{"formula": "cubic SnTiO₃", "xc": "DFT-LDA", "calculated direct gap Eg,dir [eV]": 0.938}
{"formula": "tin dioxide (SnO₂)", "sg": "#152", "experimental value": "SnO2 (P42/mnm): band gap 3.6 eV (300 K, optical)", "xc": "HSEsol", "calculated direct gap Eg,dir [eV]": 3.018}
{"formula": "rubidium hexafluorostannate (Rb₂SnF₆)", "sg": "#164", "xc": "DFT-LDA", "calculated direct gap Eg,dir [eV]": 5.096}
{"formula": "AlBN₂", "sg": "#160", "xc": "PW91", "calculated direct gap Eg,dir [eV]": 3.990}
{"formula": "copper(I) sulfide (Cu₂S)", "sg": "#224", "case": "+3% biaxial strain in the (001) plane", "experimental value": "Cu2S (γ (chalcocite), P21/c): smallest direct gap 1.83 eV (film, 300 K, transmission and reflection)", "xc": "B3PW91", "calculated direct gap Eg,dir [eV]": 2.285}
{"formula": "Bi6Te5Se", "sg": "P3m1", "case": "-3% biaxial strain in the (0001) plane, other dimensions held", "xc": "PBE+D3", "remark": "doubtful: the k-points may have missed a band edge, or a crossing of bands", "calculated direct gap Eg,dir [eV]": 0.176}
{"formula": "RbTlBi2O4", "sg": "C2", "case": "-1% uniaxial strain along [100]", "xc": "GGA-PBE", "calculated direct gap Eg,dir [eV]": 2.235}
{"formula": "MgZnO₂", "sg": "#166", "case": "+2.4% uniaxial strain along [0001], other dimensions held", "experimental value": "MgZnO2 (alloy, P63mc): band gap 4.5 eV (film)", "xc": "PBE0@PBE", "calculated direct gap Eg,dir [eV]": 4.983}
{"formula": "In₂GaPAs₂", "sg": "#8", "case": "+2% biaxial strain in the (001) plane, other dimensions held", "xc": "HSE06+D4", "remark": "doubtful: the step to a band edge, which was taken from another method's bands, may not hold here", "calculated direct gap Eg,dir [eV]": 0.682}
{"formula": "W₂SSe₃", "sg": "#156", "xc": "LDA (VWN)", "calculated direct gap Eg,dir [eV]": 1.312}
{"formula": "sodium bifluoride (NaHF₂)", "sg": "#166", "case": "-1.2% uniaxial strain along [0001]", "xc": "GGA-PBEsol", "calculated direct gap Eg,dir [eV]": 6.994}
{"formula": "SnSiO₄", "sg": "#113", "xc": "r2SCANh", "calculated direct gap Eg,dir [eV]": 3.382}
{"formula": "NaLiI₆O₁₆", "sg": "#81", "xc": "r2SCAN meta-GGA", "calculated direct gap Eg,dir [eV]": 3.677}
{"formula": "LiSr₃NbO₆", "sg": "#167", "xc": "revPBE", "calculated direct gap Eg,dir [eV]": 3.410}
{"formula": "Al₄Se₃S", "sg": "#8", "xc": "rev-vdW-DF2", "calculated direct gap Eg,dir [eV]": 1.507}
{"formula": "orthorhombic mercuric oxide", "xc": "GW (G₀W₀@PBE)", "calculated direct gap Eg,dir [eV]": 2.569}
{"formula": "Mg₂AsI", "sg": "#160", "case": "+3% uniaxial strain along [11-20], other dimensions held", "xc": "GW (G₀W₀@PBEsol)", "calculated direct gap Eg,dir [eV]": 1.465}
{"formula": "CaZn₃O₄", "sg": "#156", "xc": "HSE06@PBE", "calculated direct gap Eg,dir [eV]": 2.853}
{"formula": "PbZnSeTe", "sg": "#156", "xc": "HSE06@PBE", "calculated direct gap Eg,dir [eV]": 1.652}
{"formula": "CdHgBe₂S₄", "sg": "#156", "xc": "HSE06 hybrid DFT", "calculated direct gap Eg,dir [eV]": 1.889}
{"formula": "GeSi₃", "sg": "#156", "xc": "HSE06 hybrid DFT", "calculated direct gap Eg,dir [eV]": 1.361}
{"formula": "Al₄PAs₂Sb", "sg": "#25", "xc": "HSE06 hybrid DFT", "calculated direct gap Eg,dir [eV]": 1.427}
{"formula": "SnGeSeTe", "sg": "#160", "case": "+1.12% shear strain between [0001] and [1-100]", "xc": "HSE06@PBE", "calculated direct gap Eg,dir [eV]": 0.605}
{"formula": "SiZrO4", "sg": "I-4m2", "xc": "PBE0@PBE", "calculated direct gap Eg,dir [eV]": 5.964}
{"formula": "Ti₃Pt₃Ge₂Si", "sg": "#119", "case": "+4.5% biaxial strain in the (001) plane", "xc": "GGA-PBE", "calculated direct gap Eg,dir [eV]": 0.901}
{"formula": "CaCd₂ZnO₄", "sg": "#6", "case": "+1.2% shear strain between [010] and [001]", "xc": "HSE06@PBE", "calculated direct gap Eg,dir [eV]": 2.010}
{"formula": "Li3AuO3", "sg": "P42/mnm", "xc": "HSE06 hybrid DFT", "calculated direct gap Eg,dir [eV]": 3.716}
{"formula": "In₃AlN₄", "sg": "#160", "case": "+0.8% biaxial strain in the (0001) plane", "xc": "GGA-PBE", "remark": "doubtful: the gap is so narrow that the bands may be crossed or inverted", "calculated direct gap Eg,dir [eV]": 0.029}
{"formula": "GaBAs₂", "sg": "#115", "case": "on the lattice of AlBAs2", "xc": "r2SCAN meta-GGA", "calculated direct gap Eg,dir [eV]": 0.966}
{"formula": "yttrium oxide (Y₂O₃)", "sg": "#167", "experimental value": "Y2O3 (Ia-3): band gap 5.6 eV (approximate)", "xc": "HSE06 hybrid DFT", "calculated direct gap Eg,dir [eV]": 6.221}
{"formula": "zinc-blende ZnS", "sg": "#216", "case": "+1.5% shear strain between [001] and [110]", "experimental value": "unstrained ZnS (β, zincblende, F-43m): band gap 3.84 eV", "xc": "revPBE", "calculated direct gap Eg,dir [eV]": 2.306}
{"formula": "orthorhombic SiSe2", "sg": "Ibam", "case": "+3% biaxial strain in the (100) plane, other dimensions held", "xc": "HSE06@PBE", "calculated direct gap Eg,dir [eV]": 3.046}